compound & space group & system & experimental value & method & volume [Å3/atom] \\
\hline
orthorhombic Fe$_{5}$Pt$_{4}$Ni & Pmmm & +2.4% (001) biaxial strain & - & EAM (force field) & 12.8 \\
cubic Cu$_{3}$As & Pm-3m & - & Cu3As (P-3c1): volume = 13.48 Å³/atom (diffraction) & LDA & 22.5 \\
monoclinic VSnPtS$_{6}$ & Cm & - & - & r²SCAN+D3(BJ) & 19.9 \\
orthorhombic MgGa$_{2}$SnN$_{4}$ & Amm2 & - & - & r2SCAN & 12.7 \\
orthorhombic ordered Mg$_{0.5}$Cd$_{0.5}$GeO$_{2}$ & Pmm2 & - & - & PBEsol & 14.5 \\
tetragonal ordered Ba$_{2.5}$Sr$_{0.5}$LaZn$_{4}$ & I4/mmm & - & - & PBEsol & 29.4 \\
monoclinic C$_{6}$FI$_{2}$N$_{3}$O$_{6}$ & C2 & at p = 1 GPa & - & rVV10 & 14.9 \\
tetragonal HfCo$_{8}$ & I4/mmm & FM & - & PBEsol & 11.3 \\
Cd2ZnS2Se & P3m1 & at 1.5 GPa & - & PET-MAD-S 1.6 (machine-learned potential) & 23.8 \\
tetragonal FeIr$_{3}$Ga$_{2}$ & P4/mmm & +1% (110) biaxial strain & - & PBEsol & 13.7 \\
Y4CGe2 & I4/mmm & - & - & r2SCAN & 23.8 \\
tetragonal Cu$_{5}$Hg$_{2}$Al & I4/mmm & - & - & HSE06 & 14.5 \\